{"formula": "AgHg2BS4", "sg": "I-4, No. 82", "xc": "TASK", "remark": "doubtful", "directionally averaged hole effective mass (harmonic mean) [m_0]": 0.330}
{"formula": "CV2", "sg": "P-3m1, No. 164", "case": "[11-20] axis strained uniaxially by -2.4%", "xc": "r2SCAN meta-GGA", "DOS within ~0.2 eV of EF [states/eV per atom]": 0.394, "total energy per atom referenced to zero strain [meV/atom]": 7.447, "uniaxial stress (+ tensile, − compressive) [GPa]": -9.473}
{"formula": "GaAl2Sb3", "sg": "P3m1, No. 156", "case": "P = 6 GPa", "xc": "RS-DDH", "calculated Eg^dir [eV]": 1.376}
{"formula": "NaNCO", "sg": "R-3", "xc": "r2SCAN meta-GGA", "softest optical mode frequency at q = 0 (negative if unstable) [1/cm]": 57.69, "mean electronic dielectric constant ε∞": 2.027, "directionally averaged long-wavelength refractive index": 1.424, "birefringence Δn (ne − no)": 0.268}
{"formula": "Mg3La3Cu2AuZn3", "sg": "Imm2, No. 44", "xc": "DFT (PBEsol)", "E_f [eV/atom]": -0.3}
{"formula": "LaCuGa2", "sg": "R-3m, No. 166", "xc": "HSE03", "calculated electronic band gap [eV]": 0.0}
{"formula": "Mg2Cd2ZnS5", "sg": "I-4m2, No. 119", "xc": "r2SCAN meta-GGA", "softest optical mode frequency at q = 0 (negative if unstable) [1/cm]": 46.16, "direction-averaged lattice contribution to the thermal conductivity at 300 K [W/m-K]": 7.816, "300 K lattice thermal conductivity (LTC) transverse to the c axis [W/m-K]": 9.188, "average lattice thermal conductivity of the isotopically pure crystal at 300 K [W/m-K]": 8.073}
{"formula": "YNi2Al3", "sg": "P6/mmm, No. 191", "case": "same cell size and shape as YPd2Al3", "xc": "DFT (PBEsol)", "DOS within ~0.2 eV of EF [states/eV per atom]": 0.540, "largest on-site spin moment [Bohr magnetons]": 0.000}
{"formula": "Rb5HBr3F", "sg": "Cm, No. 8", "xc": "r2SCAN meta-GGA", "E_f [eV/atom]": -1.8}
{"formula": "tetragonal Cu2CdGeSe4", "case": "-3.6% equibiaxial strain in (001)", "xc": "DFT (PBEsol)", "softest optical mode frequency at q = 0 (negative if unstable) [1/cm]": 42.96}
{"formula": "CsRbCaH4", "sg": "I4mm, No. 107", "xc": "PBE0", "calculated electronic band gap [eV]": 5.0}
{"formula": "Mn2AlGe", "sg": "I4mm, No. 107", "case": "[110] axis strained uniaxially by -1%", "xc": "optPBE-vdW", "calculated electronic band gap [eV]": 0.0}
{"formula": "CoNi3Ga4Ge4", "sg": "I-42m, No. 121", "case": "[110] axis strained uniaxially by -3.6%", "xc": "HSE06 hybrid DFT", "calculated electronic band gap [eV]": 0.0}
{"formula": "Be3CdSe2Te2", "sg": "Fmm2, No. 42", "xc": "r2SCAN meta-GGA", "directionally averaged hole effective mass (harmonic mean) [m_0]": 0.308, "largest normal-mode wavenumber at the simulation cell's Brillouin-zone center [1/cm]": 504.9, "energy of mixing ΔE_mix (reference states: Be2SeTe and Cd2SeTe, both in space group P-4m2) [meV/atom]": 44.99}
{"formula": "SrNiSeO6", "sg": "P312, No. 149", "xc": "MACE-MPA-0 (machine-learned potential)", "average volume per atom [Å³/atom]": 13}
{"formula": "Ti2CuAl5", "sg": "P4/mmm", "xc": "PET-OMAD-S (machine-learned potential)", "incompressibility [GPa]": 103}
{"formula": "NbTaMo4", "sg": "P3m1", "xc": "BEEF-vdW", "DOS within ~0.2 eV of EF [states/eV per atom]": 0.507}
{"formula": "MgCd2S3", "sg": "Immm", "xc": "DD-RSH-CAM", "calculated Eg^dir [eV]": 2.108}
{"formula": "ScGaAl", "sg": "P4/nmm", "xc": "MACE-MPA-0 (machine-learned potential)", "incompressibility [GPa]": 78}
{"formula": "Ba4Mg2AgAuSn4", "sg": "Imm2", "xc": "HSE12s", "average volume per atom [Å³/atom]": 34}
{"formula": "TiAg3", "sg": "P6_3/mmc, No. 194", "case": "-1% equibiaxial strain in (0001)", "xc": "MACE-MPA-0 (machine-learned potential)", "softest optical mode frequency at q = 0 (negative if unstable) [1/cm]": 68.26}
{"formula": "Al2GeS", "sg": "I-42d, No. 122", "case": "-1% equibiaxial strain in (110)", "xc": "DFT (PBEsol)", "softest optical mode frequency at q = 0 (negative if unstable) [1/cm]": 84.69}
{"formula": "InPO4", "sg": "Cmmm, No. 65", "case": "[010], [100] shear strain component = +1.8%", "experiment": "unstrained InPO4 (Cmcm): band gap = 3.8 eV", "xc": "M06", "calculated electronic band gap [eV]": 3.6}
{"formula": "PtNO2F6", "sg": "Cmmm, No. 65", "case": "P = 3 GPa", "xc": "r2SCAN+D3(BJ)", "remark": "without LO-TO splitting", "highest phonon wavenumber at q = 0 (without LO–TO splitting) [1/cm]": 2453}
{"formula": "Hf2GeN", "sg": "P63/mmc", "xc": "DFT (PBEsol)", "softest optical mode frequency at q = 0 (negative if unstable) [1/cm]": 62.92, "ρph(300 K) in the ab plane [μΩ·cm]": 12.68, "c-axis electron-phonon resistivity at 300 K [μΩ·cm]": 29.78, "electron-phonon coupling strength λ": 0.479, "electron mean free path λ (300 K) [nm]": 7.148}
{"formula": "KHBr2", "sg": "R-3m, No. 166", "xc": "r2SCAN meta-GGA", "effective mass of electrons [m_0]": 0.44}
{"formula": "ZnNbF6", "sg": "P312, No. 149", "case": "P = 15 GPa", "xc": "r2SCAN meta-GGA", "softest optical mode frequency at q = 0 (negative if unstable) [1/cm]": 99.03}
{"formula": "Sr3Ca3CoCu2Al3", "sg": "Cm, No. 8", "xc": "SevenNet-0 (machine-learned potential)", "incompressibility [GPa]": 21}
{"formula": "LuSbI6", "sg": "C2, No. 5", "xc": "HSE06+D3", "calculated Eg^dir [eV]": 3.251}
{"formula": "K2Be2PAs", "sg": "P-6m2", "xc": "DFT (PBEsol)", "average volume per atom [Å³/atom]": 21}
{"formula": "L10 PdCd", "experiment": "volume = 16.64 Å³/atom (diffraction)", "xc": "DFT (PBEsol)", "average volume per atom [Å³/atom]": 16}
{"formula": "LiNiBr4", "sg": "I-4, No. 82", "xc": "AM05+SOC", "net magnetic moment μ [μB per atom]": 0.0}